Computed values

crystal & space group & measured & functional & remark & result \\
\hline
ZrRhCu$_{2}$ & No. 119 & - & DFT-r2SCAN & - & real part of the relative permittivity at 633 nm 12; absorptive part ε$_{2}$ of the complex permittivity for 633 nm light 28 \\
Ag$_{5}$ZnIn & No. 123 & - & DFT-r2SCAN & - & In 5p PDOS per atom integrated over occupied states 2.6; indium 5p band centre (filled states only, Fermi level at zero) -3.19 eV \\
K3Ta2MoO9 & C2/m & - & r2SCAN+U & - & m$_{e}$* along [101] 0.36 m_e; conduction-band effective mass normal to that direction 0.71 m_e \\
CuAuSn2Se4 & Fmm2 & - & r2SCAN+rVV10 & - & ⟨q$_{Bader}$⟩(Cu) 0.50 e; ⟨q$_{Bader}$⟩(Au) -0.06 e; ⟨q$_{Bader}$⟩(Sn) 1.02 e; ⟨q$_{Bader}$⟩(Se) -0.62 e \\
BaH$_{2}$I & No. 38 & - & r2SCAN+rVV10 shifted to the HSE06 gap & - & direct absorption edge (α = 1 μm⁻¹) 4.79 eV; calculated optical absorption onset relative to E$_{g}$ 0.73 eV; direct absorption edge (α = 10 μm⁻¹) 5.03 eV; α at 589 nm (direct transitions only) 0.00 per μm; ideal solar cell efficiency for a 0.5 μm thick absorber with direct absorption only 0.0 % \\
half-Heusler YbPtSb & - & - & DFT-r2SCAN & - & ⟨q$_{Bader}$⟩(Yb) 1.56 e; ⟨q$_{Bader}$⟩(Pt) -1.37 e; ⟨q$_{Bader}$⟩(Sb) -0.20 e \\
FePt$_{9}$Zn$_{2}$ & No. 123 & - & DFT-r2SCAN & - & Fe 3d PDOS per atom integrated over occupied states 6.4; iron 3d band centre (filled states only, Fermi level at zero) -4.12 eV; Pt 5d PDOS per atom integrated over occupied states 9.0; platinum 5d band centre (filled states only, Fermi level at zero) -3.48 eV; Zn 3d PDOS per atom integrated over occupied states 10; zinc 3d band centre (filled states only, Fermi level at zero) -7.15 eV \\
Ag$_{2}$TaF$_{8}$ & No. 12 & - & r2SCAN+rVV10 & - & calculated band-gap energy 0.00 eV \\
Nd$_{3}$Ga$_{5}$O$_{12}$ garnet & - & refractive index = 1.985 (powder, at 589 nm, grain immersion), electronic permittivity = 3.72 (garnet) & r2SCAN shifted to the HSE06 gap & 4f levels left out & long-wavelength index of refraction 1.92; electronic dielectric constant 3.68; optical constant n at 589 nm 1.95; Abbe value 45; direct absorption edge (α = 1 μm⁻¹) 4.98 eV; calculated optical absorption onset relative to E$_{g}$ 0.01 eV \\
ErCuPb & P63mc & - & DFT-r2SCAN & - & bulk modulus B$_{0}$ 80 GPa \\
C$_{4}$H$_{7}$Al$_{3}$FN$_{2}$O$_{12}$P$_{3}$ & No. 2 & - & r2SCAN+rVV10 & - & calculated band-gap energy 5.19 eV \\
C$_{2}$H$_{8}$Cl$_{2}$CoN$_{4}$S$_{2}$ & No. 9 & - & r2SCAN+rVV10 & - & nearest-neighbour N–H distance 1.01 angstrom; nearest-neighbour C–N distance 1.32 angstrom; nearest-neighbour C–S distance 1.72 angstrom; nearest-neighbour Co–Cl distance 2.25 angstrom \\
Rh6Al2B & Fm-3m & - & DFT-r2SCAN & - & V$_{zz}$(Rh) -4.34 ×10²¹ V/m²; asymmetry parameter η of the Rh EFG tensor 0.00; V$_{zz}$(Al) 0.00 ×10²¹ V/m²; V$_{zz}$(B) 0.00 ×10²¹ V/m² \\
Sr$_{2}$AgGa$_{5}$ & No. 63 & - & DFT-r2SCAN & - & V$_{zz}$(Ag) 14.3 ×10²¹ V/m²; asymmetry parameter η of the Ag EFG tensor 0.23 \\
Zr$_{2}$NbAl & No. 63 & - & DFT-r2SCAN & - & elastic stiffness constant C$_{11}$ 165 GPa; elastic stiffness constant C$_{12}$ 90.8 GPa; elastic stiffness constant C$_{13}$ 90.3 GPa; elastic stiffness constant C$_{22}$ 194 GPa; elastic stiffness constant C$_{23}$ 74.2 GPa; elastic stiffness constant C$_{33}$ 192 GPa \\
Tl$_{3}$AgNp$_{2}$S$_{6}$ & No. 12 & - & r2SCAN+rVV10 shifted to the HSE06 gap & - & calculated optical absorption onset relative to E$_{g}$ 0.19 eV; direct absorption edge (α = 10 μm⁻¹) 2.42 eV; α at 589 nm (direct transitions only) 4.0 per μm; ideal solar cell efficiency for a 0.5 μm thick absorber with direct absorption only 21.8 % \\